Computed values

- Cu16 Gd15 La1 O48 [R32]: DFT-HSE06 (remark: the magnetic order is undecided) magnetic moment per atom 0.09 μB/atom
- Dy1 P2 Pd2 [I4/mmm]: DFT-r2SCAN (remark: 4f moments left out) magnetic moment per atom 0.00 μB/atom [measured: saturation moment per atom = 1.6 μB (single crystal, in a saturating field, 2 K, magnetization along c)]